[DFT-r2SCAN] AgInGeS4 in Pnma, (100) surface plane: surface energy = 0.32 J/m²
[DFT-r2SCAN] Co4GeB in Pnma, (100) surface plane: surface energy = 1.98 J/m²
[r²SCAN+D4] LiSbS2 in C2/m: shear modulus = 15 GPa, Young's modulus = 39 GPa
[a learned potential, on a structure that the potential relaxed and DFT didn't] ScHf3BO3 in Pm-3m: volume by a learned potential, on a structure that it relaxed and DFT didn't = 11.96 Å³ per atom, formation energy by a learned potential, on a structure that it relaxed and DFT didn't = -2.271 eV per atom, energy above rivals by a learned potential, on a structure that it relaxed and DFT didn't = 286 meV per atom
[the study of a defect in HSE06 (with r²SCAN's lattice and size correction)] Be2Zn3Al5As5Te5 in P2221, S_As: defect's acceptor level by HSE06, above the valence-band top = 1.96 eV, defect's deepest level by HSE06, from the nearer band edge = 0.21 eV, S's donor level below the conduction-band bottom, by HSE06 = 0.21 eV
[DFT-PBEsol] Hf3MnCu3Be2 in P-62m: density = 10.51 g/cm³, energy above competing phases = 171 meV/atom, states at Fermi level = 0.91 per eV per atom
[DFT-r2SCAN] KNi2B2 in Cmcm: density = 3.59 g/cm³, cohesive energy = 4.72 eV/atom, states at Fermi level = 0.255 per eV per atom
[DFT-r2SCAN] Os5GaAl7 in I4mm: net moment = 0.00 μB per atom
[DFT-r2SCAN] half-Heusler ZrIrSb, He_i: change of the cell's net moment with one He atom added = 0.00 μB
[DFT-r2SCAN] HfV26 in Im-3m, (110) surface plane: surface energy = 2.36 J/m²
[DFT-r2SCAN] Th5N4H8 in C2/c: volume = 13.4 Å³ per atom
[r²SCAN+rVV10] Cs12(HF)(SH)6(SeH)4Te in Pm, (12-1) surface (remark: perhaps lowered by a distortion): surface energy = 0.29 J/m²
[DFT-r2SCAN] potassium thorium phosphate in C2/c: bulk modulus = 93 GPa
[DFT-r2SCAN] KHf2N3 in P-3m1: mean surface energy of the equilibrium shape = 1.07 J/m², share of the equilibrium shape on its main form of face = 62 %, flatness of the equilibrium shape = 1.55, elongation of the equilibrium shape = 1, sphericity of the equilibrium shape = 0.83, formation energy of a 5 nm particle = -1.476 eV per atom
[an optimally tuned hybrid with spin-orbit coupling] SrCaTeSe in R3m: computed band gap = 2.85 eV
[the study of doping limits (r²SCAN+rVV10, against HSE06's band edges)] Nd2Se2S in Pnma: p-type doping limit above the valence-band top = -0.10 eV, n-type doping limit below the conduction-band bottom = -1.47 eV
[r²SCAN+U] LiNd3CuHf(SO4)4(TeO3)4 in P1 (remark: 4f moments left out; the magnetic order is undecided): largest atomic moment = 0.74 μB, magnetisation = 0.02 T, lead of parallel spins over the best other order = 0.0 meV per magnetic atom
[DFT-r2SCAN] Sr2Th3CSb3 in P63/mcm: volume = 28.3 Å³ per atom
[DFT-HSE06] Gd3MgAlSi3O10N2 in I41/a: computed band gap = 3.96 eV
[DFT-r2SCAN] TaW2Co2NiB3 in P21/c: bulk modulus = 333 GPa
[DD-RSH-CAM with spin-orbit coupling] Zn5P2Se2 in P-4m2: computed band gap = 1.63 eV
[r²SCAN+rVV10] Ca2SbI in R-3m: bulk modulus = 29 GPa
[r²SCAN+U] SrCu3O4 in Pm-3n: computed band gap = 0.76 eV
[RPBE] PrIr2B2 in Fddd, (111) surface plane: adsorption energy of whole N2 in RPBE = -0.19 eV
[DFT-r2SCAN] Ti2Ta3W2N8 in P63/mmc, (0001) surface plane: work function = 6.90 eV
[DFT-HSE06] LaV15F48 in R-3: volume = 13.9 Å³ per atom
[DFT-r2SCAN] ZrSn3O8 in Pmmm: density = 6.47 g/cm³, energy above competing phases = 21 meV/atom, cohesive energy = 5.50 eV/atom
[r²SCAN+rVV10] Al2Si9C9O4 in P3m1, (0001) surface plane: semilocal ionisation energy = 6.11 eV, semilocal electron affinity = 5.24 eV
[DFT-r2SCAN] cubic barium zirconate in Pm-3m, non-spin-polarized: energy of formation = -3.60 eV per atom [measured: BaZrO3 (Pm-3m): formation enthalpy -1780 kJ/mol (298 K, Barin's thermochemical tables)]
[DFT-r2SCAN] PdSbO4 in Cmmm: energy of formation = -1.02 eV per atom
[vdW-DF-cx] ScTe2 in P-3m1: volume = 28.6 Å³ per atom
[DFT-r2SCAN] Ti2InO in P-3m1: density = 6.41 g/cm³, energy above competing phases = 171 meV/atom, cohesive energy = 5.02 eV/atom, states at Fermi level = 0.68 per eV per atom